tetragonal Co2 Ge1 Sb1 Zr2 (space group #122) by PBEsol => volume 17 Å³/atom
C4H9NO4S (space group Pc) by r2SCAN+D4 => volume 9 Å³/atom; vs lab value: volume = 9.66 Å³/atom (133 K, diffraction)
tetragonal In1 Pu2 Rh2 (space group #127), [100] axis strained uniaxially by +2.4% by PBEsol => volume 20 Å³/atom
tetragonal ordered Hf0.5Ti1.5N (space group #99), [001] axis strained uniaxially by +0.75% by r2SCAN+SOC => volume 13 Å³/atom
Mg2CuAlTe4 (space group I-42m) by LDA => volume 29 Å³/atom
tetragonal In1 N1 Sc2 Y1 (space group #123), (100) plane strained biaxially by -1.5% by OFR2 => volume 19 Å³/atom
Ta4FeIr3 (space group I4/mmm) by SevenNet-0 (machine-learned potential) => volume 16 Å³/atom
IrCuAl2 (space group Cmme), -0.8% uniaxial strain along [010] by r2SCAN+D3(BJ) => volume 13 Å³/atom
orthorhombic Fe3 Ni1 Pd2 (space group #74) by PET-OMat-S (machine-learned potential) => volume 13 Å³/atom
W3MoCu2Co10 (space group P4/mmm), at 5 GPa by PBEsol => volume 11 Å³/atom
tetragonal ordered TaW0.2Mo0.8 (space group #123) by HISS => volume 17 Å³/atom
orthorhombic Se8 V1 W3 (space group #25), (010) plane strained biaxially by -1% by GFN1-xTB (tight binding) => volume 18 Å³/atom